Simulation summary

[LAK] Co2InB2 (Cmmm): density of states within about 0.4 eV of the Fermi energy = 0.479 states/eV per atom
[HSE06 hybrid DFT] ordered Ga0.5Al0.5O (R-3m), under uniaxial strain of +2.4% in the [1-100] direction, other dimensions fixed (remark: without LO-TO splitting): highest optical phonon frequency at Γ = 716 cm-1
[DFT (PBEsol)] BeCdGeO4 (I-4): K0 = 103 GPa
[PET-OMat-S (machine-learned potential)] MnRu4Ga3 (R-3m) (remark: not the ground state): formation energy from the elements = -0.25 eV per atom
[WC] Au2AgCu (P4/mmm): density of states within about 0.2 eV of the Fermi energy = 0.287 states/eV per atom, Fermi-surface average of vF = 10.67 10⁵ m/s
[DFT (PBEsol)] TaRh2Zn (I4/mmm): density of states within about 0.2 eV of the Fermi energy = 0.317 states/eV per atom, Fermi-surface average of vF = 6.408 10⁵ m/s, shear modulus (VRH average) = 90.56 GPa, isotropic Young's modulus in the Voigt–Reuss–Hill (VRH) scheme = 241.6 GPa, elastic stiffness coefficient c11 = 309.5 GPa, elastic stiffness coefficient c12 = 190.3 GPa
[HSE06 hybrid DFT] NbCoRuSi2 (I-4m2): K0 = 228 GPa
[r2SCAN meta-GGA] Hf2MoNi (P4/mmm): formation energy from the elements = -0.24 eV per atom
[r2SCAN meta-GGA] PtGe (P4/nmm): density of states within about 0.2 eV of the Fermi energy = 0.152 states/eV per atom
[DFT (PBEsol)] ZrNi2P2 (I4/mmm), -0.5% (100) biaxial strain (remark: without LO-TO splitting): highest optical phonon frequency at Γ = 460 cm-1
[HSE06 hybrid DFT] ordered Ga0.25In0.75As (P2/m), under an applied pressure of 3 GPa: density of states within about 0.2 eV of the Fermi energy = 0.269 states/eV per atom
[r2SCAN meta-GGA] Mg2SnSiAs4 (I-4): average volume per atom = 25.5 Å³ per atom
[HSE06 hybrid DFT] antiperovskite Lu3InN (Pm-3m): formation energy from the elements = -1.07 eV per atom
[r2SCAN50] cadmium hafnate (R-3), +0.8% (10-10) biaxial strain: calculated band gap = 7.85 eV
[r2SCAN+D3(BJ)-ATM+SOC] ordered Zr2Sn0.5Ge0.5 (Imma): density of states within about 0.4 eV of the Fermi energy = 0.723 states/eV per atom, mixing energy relative to Zr2Ge and Zr2Sn in the P4/nmm structure = 27.95 meV per atom
[HSE06 hybrid DFT] TaS2 (R-3m): density of states within about 0.2 eV of the Fermi energy = 0.436 states/eV per atom, Fermi-surface average of vF = 6.103 10⁵ m/s
[r2SCAN+rVV10] Ba2Ag3P (Pmm2): density of states within about 0.2 eV of the Fermi energy = 0.406 states/eV per atom
[DFT (PBEsol)] RbCu3TeSe (P3m1): average volume per atom = 28.4 Å³ per atom
[EAM (force field)] Ta3Au2 (I4/mmm) (remark: doubtful: it relaxed to a cell whose proportions differ from the given one's by over 8%; without LO-TO splitting): highest optical phonon frequency at Γ = 139 cm-1
[DFT (PBEsol)] Rh2NiIn4 (I4/mmm): density of states within about 0.2 eV of the Fermi energy = 0.527 states/eV per atom, shear modulus (VRH average) = 47.26 GPa, isotropic Young's modulus in the Voigt–Reuss–Hill (VRH) scheme = 126.9 GPa, elastic stiffness coefficient c11 = 162.2 GPa, elastic stiffness coefficient c12 = 119.3 GPa, elastic stiffness coefficient c13 = 116.1 GPa
[r2SCAN meta-GGA] ordered Ge0.7Si0.3 (R3m), +0.8% (11-20) biaxial strain: length of lattice vector c = 48.83 Å, mass per unit volume = 4.434 g/cc, mean nearest-neighbour distance = 2.416 Å, shortest Ge–neighbor distance in the first coordination shell = 2.418 Å, d_max from Ge to its first coordination shell = 2.474 Å, strain perpendicular to the (11-20) plane = -0.319 %
[r2SCAN meta-GGA] delafossite silver indium oxide (R-3m), uniaxial strain ∥ [1-100]: +2.4% (remark: without LO-TO splitting): highest optical phonon frequency at Γ = 607 cm-1; vs expt.: unstrained AgInO2 (3-layer polytype, R-3m): highest zone-centre phonon = 614 cm⁻¹ (powder, Raman)
[MS0] ordered Ta0.5Nb0.5Ni (P4/mmm): formation energy from the elements = -0.15 eV per atom
[HSE06@PBE] K4CdP2 (R-3m), on the lattice of K4CdAs2: calculated direct band gap = 1.433 eV